{"formula": "GeHfIr", "sg": "#186", "case": "(112̄0) face, 10.6 Å thick film", "xc": "DFT-LDA", "remark": "doubtful: it includes the strain energy of another functional's geometry", "surface energy σ [J m⁻²]": 1.68}
{"formula": "Ir₂VZn", "sg": "#123", "case": "(110) face, 5.9 Å thick film", "xc": "r2SCAN+SOC", "vacuum work function [eV]": 4.96}
{"formula": "MoSi₂Zr₂", "sg": "#127", "xc": "r2SCAN+SOC", "calculated bandgap energy [eV]": 0.00}
{"formula": "B₄Mg", "sg": "#62", "xc": "r²SCAN", "unit-cell edge length a [Å]": 5.482, "b-axis lattice constant [Å]": 4.380, "unit cell dimension c [Å]": 7.399, "measured": "a = 5.464, b = 4.428, c = 7.472 Å (diffraction, on the paper's own axes)"}
{"formula": "AuBi₂Sn", "sg": "#59", "case": "(100) face, 5.9 Å thick film", "xc": "r²SCAN", "surface energy σ [J m⁻²]": 0.44}
{"formula": "Ni₂SbZr₂", "sg": "#127", "xc": "r²SCAN", "density of states N(E) averaged over approximately EF ± 0.2 eV [states/eV per atom]": 0.438}
{"formula": "Cd₄Mg₂S₅Se", "sg": "#8", "case": "Al(Cd) center (site 2 of 4), substituted fraction x = 1/12", "xc": "DFT-LDA", "remark": "doubtful: it includes the strain energy of another functional's geometry", "energy of substitution [eV]": -0.06}
{"formula": "Al₅N₆Sc", "sg": "#157", "xc": "HSE", "enthalpy of formation [eV/atom]": -1.53}